Calculated properties

- BaLaCrTcO6 (space group F-43m): DFT (r2SCAN) ΔEf -2.74 eV atom⁻¹
- VMn₆Ge₆ (space group Immm): DFT (r2SCAN) net magnetization 0.84 Bohr magnetons per atom
- BaHf(PO4)2 (space group C2/m): DFT (r2SCAN) ρ_calc 4.69 g cm⁻³, energy relative to competing phases -15 meV/atom, crystal binding energy relative to isolated atoms 6.26 eV atom⁻¹
- Ba₃In₂O₅Cl₂ (space group I4/mmm): r2SCAN+rVV10 ρ_calc 5.88 g cm⁻³, energy relative to competing phases -8 meV/atom, crystal binding energy relative to isolated atoms 5.00 eV atom⁻¹
- LiBH4 (space group Cc): DFT-PBE net magnetization 0.00 Bohr magnetons per atom
- Y₃ScIn₄ (space group Im3̄m): DFT-PBE mean atomic volume 25.8 Å³/atom
- CuAlCl4 (space group Pmn21): r2SCAN+rVV10 theoretical bandgap 3.14 eV; vs experiment: CuAlCl4 (P-42c): optical gap = 4.3 eV (powder, diffuse reflectance edge)
- Rb₄BaU₃O₁₂ (space group Fmm2), spin-unpolarized: r2SCAN+rVV10 ΔEf -3.00 eV atom⁻¹
- NaSiO₂(OH) (space group P1): optB86b-vdW net magnetization 0.00 Bohr magnetons per atom
- BaCa2 (space group P-3m1): r2SCAN+rVV10 theoretical bandgap 0.00 eV
- Rb₂ZrF₆ (space group P3̄m1): r2SCAN+U ΔEf -3.69 eV atom⁻¹
- LaPdSi₃ (space group I4mm): r2SCAN+rVV10 ΔEf -0.74 eV atom⁻¹
- KPtF₆ (space group R3̄): DFT-PBE ΔEf -1.77 eV atom⁻¹
- Hf3Ni4Sb4 (space group Amm2): r2SCAN+rVV10 net magnetization 0.00 Bohr magnetons per atom
- Fe₂TiO₅ (space group C2/c): PBE+U mean atomic volume 10.8 Å³/atom; vs experiment: volume = 10.43 Å³/atom (diffraction)
- ThCr2Si2-type LaCo2P2 (space group I4/mmm): DFT (r2SCAN) mean atomic volume 15.9 Å³/atom